LiSrBi in P6_3/mmc, no. 194 was studied in SevenNet-l3i5+D3(BJ) (machine-learned potential), where its volume per atom equals 28.7 Å³ per atom.
B2 PdIn was studied in DFT (LDA), where its volume per atom equals 16.6 Å³ per atom.
Within HSE12s, NbCoGa2 in P4/mmm, no. 123 (under uniaxial strain of -3% in the [100] direction) (remark: doubtful) is found to have a volume per atom of 14.6 Å³ per atom.
Within MACE-MPA-0 (machine-learned potential), Lu3RhNi2 in P4/mmm is found to have a volume per atom of 18.4 Å³ per atom.
Within GAM, CuHg2GaTe4 in I-4, no. 82 is found to have a volume per atom of 34.6 Å³ per atom.
V5Cr3 in R32, no. 155 was studied in DFT (PBEsol), where its volume per atom equals 12.4 Å³ per atom.
Within DFT (r2SCAN), SrCaO2 in R-3m (-1.5% biaxial strain in the (11-20) plane) is found to have a volume per atom of 15.2 Å³ per atom.
Li3UO4 in I4/mmm (+3% uniaxial strain along [100]) was studied in OFR2, where its volume per atom equals 10.4 Å³ per atom.
NaBrF2 in P6_3/mmc, no. 194 was studied in DFT (LDA), where its volume per atom equals 16.8 Å³ per atom.
Within rev-vdW-DF2, LuZrPSe in R3m, no. 160 is found to have a volume per atom of 20.4 Å³ per atom.
Within PBEsol+D3, Zn2PbSeS3 in Cm, no. 8 is found to have a volume per atom of 22.2 Å³ per atom.
Within DFT (PBEsol), TiTa2B4 in Immm, no. 71 is found to have a volume per atom of 10.0 Å³ per atom.
KAgBiCl6 in C2 was studied in hybrid DFT (HSE06), where its volume per atom equals 32.6 Å³ per atom.
Within DFT (r2SCAN), TaZnAl2 in P4/mmm, no. 123 is found to have a volume per atom of 15.2 Å³ per atom.
Within GFN1-xTB (tight binding), InN in F-43m (-4.5% biaxial strain in the (110) plane) is found to have a volume per atom of 16.6 Å³ per atom. Experiment gives unstrained InN (P63mc) a volume of 15.39 Å³/atom (diffraction).
Ga4TeS3 in P3m1 (-0.75% biaxial strain in the (0001) plane) was studied in r²SCAN+rVV10, where its volume per atom equals 23.4 Å³ per atom.
Within DFT (r2SCAN), YScAg4 in C2/m, no. 12 (+1% (010) biaxial strain) is found to have a volume per atom of 20.1 Å³ per atom.
ScAuZnAl in F-43m, no. 216 was studied in DFT (r2SCAN), where its volume per atom equals 16.8 Å³ per atom.
MoMnFeAl in P4mm, no. 99 was studied in HSEsol, where its volume per atom equals 12.0 Å³ per atom.
Within SevenNet-l3i5 (machine-learned potential), NbMo2 in Cmcm, no. 63 (under 4 GPa pressure) is found to have a volume per atom of 16.3 Å³ per atom.
Ti6Ga2C in P4/mmm, no. 123 was studied in r²SCAN-L, where its volume per atom equals 15.1 Å³ per atom.
Within DFT (PBEsol), Ti6Mn3TlCd2 in Cmmm, no. 65 is found to have a volume per atom of 15.6 Å³ per atom.
NaLiH4O2BrI in Pm (at 8 GPa) was studied in r²SCAN+D3(BJ), where its volume per atom equals 12.2 Å³ per atom.
RuPd5 in P-62m, no. 189 was studied in HSEsol, where its volume per atom equals 14.1 Å³ per atom.
TaAuZn2 in Fm-3m, no. 225 was studied in rSCAN, where its volume per atom equals 15.6 Å³ per atom.
SiGe in P-3m1, no. 164 (+0.75% (0001) biaxial strain) was studied in TPSS, where its volume per atom equals 21.4 Å³ per atom.
Mg2Cd2S3Te in Cmmm was studied in AM05, where its volume per atom equals 21.2 Å³ per atom.
MgF2 in Pa-3 (at 2 GPa) was studied in DFT (r2SCAN), where its volume per atom equals 9.8 Å³ per atom. Experiment gives MgF2 (P42/mnm) at ambient pressure a volume of 10.88 Å³/atom (diffraction).
Within hybrid DFT (HSE06), NiPtAg2O4 in P2/m, no. 10 is found to have a volume per atom of 12.8 Å³ per atom.
InAlPSb in Pmc2_1, no. 26 was studied in MS1, where its volume per atom equals 27.3 Å³ per atom.
Within DFT (r2SCAN), BaY in Pmmn, no. 59 is found to have a volume per atom of 42.5 Å³ per atom.
Within r²SCAN+D3(BJ)-ATM, Sb2OSTe in C2/m, no. 12 is found to have a volume per atom of 25.0 Å³ per atom.